Computed values

orthorhombic GeSiO4 in No. 20, neutral O interstitial (O(i)), 24-atom cell, μi = μi(pure element)
functional: GGA-PBE
remark: doubtful: it includes the strain energy of another functional's geometry
E_f: 1.9 eV

monoclinic ZrHfSiGeO8 in No. 3
functional: HSE06
calculated bandgap: 4.9 eV

orthorhombic TiGeSi in No. 22, As incorporated on the Si sublattice (As(Si)), substitution level 1/12
functional: r2SCAN+SOC
remark: doubtful: it includes the strain energy of another functional's geometry
ΔE_sub: -0.2 eV

ilmenite-type NaNbO3 in R-3
functional: HSE03
calculated smallest direct gap: 5.349 eV
observed: NaNbO3 (Pbcm): smallest direct gap = 4.45 eV (295 K, spectroscopic ellipsometry)

trigonal MoTaS2Te2 in No. 156, Bi incorporated on the Te sublattice (Bi(Te)) (next to 3 Mo), 12.5% Bi-doped
functional: r2SCAN+rVV10
remark: doubtful
density of states within about 0.4 eV of the Fermi energy: 0.510 states/eV per atom

monoclinic In4Se3S in No. 6
functional: MACE-MPA-0+D3(BJ) (machine-learned potential)
V/N: 29 Å³/atom

rhombohedral ZrHf3La4O14 in No. 166
functional: GGA-PBEsol
remark: doubtful
harmonic average of the effective mass of holes over crystal directions: 0.760 mₑ

trigonal Cd2SrAs2 in No. 164
functional: GGA-PBEsol
cell length a: 4.441 Å
unit-cell edge length c: 7.337 Å
mass per unit volume: 6.125 g cm⁻³
average nearest-neighbor distance ⟨dNN⟩: 2.797 Å
closest atom–atom distance: 2.710 Å
observed: a = 4.46, c = 7.42 Å

CdI2-type MgBr2, Te incorporated on the Br sublattice (Te(Br)), (0001)-oriented, in-plane biaxial strain of -0.5%, 1 of 18 sites doped
functional: HSE06+D3(BJ)
calculated widest DOS gap near the Fermi level EF: 3.145 eV
calculated ε(lowest unoccupied) − ε(highest occupied): 0.907 eV
total spin moment ms of the cell: 1 μ_B
highest spin moment of any atom: 0.440 μ_B
observed: undoped MgBr2 (P-3m1): band gap = 8.2 eV

Ag2O3 in Fdd2, (010) surface, 12.9 Å film
functional: r²SCAN
CBM depth below vacuum: 6.4 eV

Co4Pt3Pd in Cmmm
functional: TPSS
density of states within about 0.4 eV of the Fermi energy: 1.060 states/eV per atom
spin polarisation of the electronic states near the Fermi level: -59.67 %
highest spin moment of any atom: 1.874 μ_B

monoclinic ZrHfS4 in No. 12, 2D slab, 2 monolayers
functional: PBE0@PBE
calculated smallest direct gap: 2.666 eV

EuZn2PAs in P3m1
functional: r²SCAN
net magnetic moment μ: 1.4 μB per atom

trigonal TiSeTe in No. 156, 2D slab, 1L
functional: PBE+D3(BJ)
remark: doubtful
E_vac − EF: 4.8 eV

SnHfTeSSe2, 2D slab
functional: SevenNet-l3i5 (machine-learned potential)
enthalpy of mixing from the two-dimensional end members HfSnS2Se2 and HfSnTe2Se2 of the same structure type: -4.345 meV atom⁻¹

monoclinic MoW4C5 in No. 8, neutral C vacancy (V(C)) (site 4 of 5), 30-atom cell, μi = μi(pure element)
functional: PET-MAD-S 1.6 (machine-learned potential)
E_f: 2.2 eV